Calculated properties

crystal & space group & system & functional & remark & result & measured \\
\hline
TiP-type HfP & - & Se_P (site 2 of 2), 1 in 16 & PET-OMat-S (machine-learned potential) & - & substitution energy 0.96 eV & - \\
cubic As3Ga4P & P-43m & - & PET-MAD-S 1.6 (machine-learned potential) & - & incompressibility 66 GPa & - \\
trigonal CuGaSb2Se5 & P3m1 & 2D slab, 2 layers & PBE+D3(BJ) & - & average distance from each atom to its closest neighbor 2.691 Å; thickness t measured between outermost atomic centres 28.10 Å; average layer spacing d_avg 15.37 Å & - \\
monoclinic Li3PS3Se & Cm & - & LDA & - & ρ 2.477 g/cm3; average distance from each atom to its closest neighbor 2.186 Å; length of lattice vector a 7.855 Å; b lattice parameter 7.849 Å; lattice constant c 6.266 Å; conventional unit cell angle β 128.0 degrees & - \\
Fe3Co2Al & P4/mmm & neutral Fe vacancy (8-fold site), 24-atom cell, from the pure elements & r²SCAN+rVV10 & doubtful: it includes the strain energy of another functional's geometry & defect formation enthalpy ΔHf 2.15 eV & - \\
monoclinic C4MoNbZr2(0 1 0) surface & C2/m & 4.8 Å film & PBE & - & E_surf 2.94 J m⁻² & - \\
alpha-MoSi2(0 0 1) surface & - & 15.7 Å film & LDA & doubtful: it includes the strain energy of another functional's geometry & E_surf 2.62 J m⁻² & - \\
monoclinic Al3Ni(0 1 0) surface & P21/m & 7.2 Å film & r²SCAN & doubtful: it includes the strain energy of another functional's geometry & E_surf 1.30 J m⁻² & - \\
Ti2CSn MAX phase & P63/mmc & Ta substituting for Ti, 6.25% Ta & r²SCAN & - & DOS within ~0.4 eV of EF 0.476 states/eV per atom & - \\
rhombohedral GeSe(11-20) surface & R3m & 3.9 Å film & PBEsol & - & E_surf 0.28 J m⁻² & - \\
orthorhombic CuSn4 & Ccce & - & PBEsol & - & min. optical phonon freq. at Γ (imag. as negative) 35.13 1/cm & - \\
cubic NaZn13 & Fm-3c & Vac_Zn⁰ (10-fold site), 28-atom cell, Zn-rich & PBEsol & - & defect formation enthalpy ΔHf 1.08 eV & - \\
rhombohedral Cd2HfO6Zr & R3 & - & MACE-MPA-0 (machine-learned potential) & - & ΔEf -2.59 eV/atom & - \\
cubic Tl & Im-3m & - & PBE & - & incompressibility 26 GPa & Tl (P63/mmc): bulk modulus 36.4 GPa (isothermal) \\
orthorhombic MgSn & Pmmn & - & PBEsol & doubtful: it includes the strain energy of another functional's geometry & ΔEf -0.11 eV/atom & - \\
orthorhombic BiLi9Sb2 & Immm & - & PBEsol & - & speed of sound (longitudinal, polycrystalline) 4.075 km/s; polycrystalline shear wave velocity 2.541 km/s; θD from elastic constants 321.1 K & - \\
Nb3AlCN3 & Pmm2 & - & optB88-vdW & - & DOS within ~0.4 eV of EF 0.336 states/eV per atom & - \\
NiSi2 & Fm-3m & (110) surface, 5.8 Å film & PBE & - & average distance from each atom to its closest neighbor 2.342 Å; slab thickness between the outermost nuclei 3.984 Å; minimum nearest-neighbour distance 2.316 Å & - \\
rhombohedral GaS & R-3m & 2D slab, 2 layers & HSE06@PBE & - & calculated smallest valence-to-conduction band gap at the same k-point 2.872 eV & GaS (3-layer polytype, R-3m): band gap 2.55 eV (film, room-temperature photoluminescence) \\
rhombohedral C2CaCdO6 & R-3 & - & MACE-MPA-0 (machine-learned potential) & - & mean atomic volume 12.4 Å³/atom & - \\
monoclinic HfO8Ru2Ta & C2/m & - & r²SCAN & - & ρ 8.351 g/cm3; average distance from each atom to its closest neighbor 2.004 Å; length of lattice vector a 9.307 Å; b lattice parameter 6.340 Å; lattice constant c 4.648 Å; conventional unit cell angle β 90.20 degrees & - \\
monoclinic GeO4Sn(0 1 0) surface & P21/c & 9.3 Å film & PBEsol & - & E_surf 1.16 J m⁻² & - \\
β-Sn(1 1 0) surface & I41/amd & 8.4 Å film & PBE & - & E_surf 0.51 J m⁻² & Sn (I41/amd): mean surface energy 0.685 J/m² (in Sn vapour, wire stretching) \\
MoCrO5S & Pm & sheet, 2 layers & HSEsol & doubtful & calculated smallest valence-to-conduction band gap at the same k-point 1.418 eV & - \\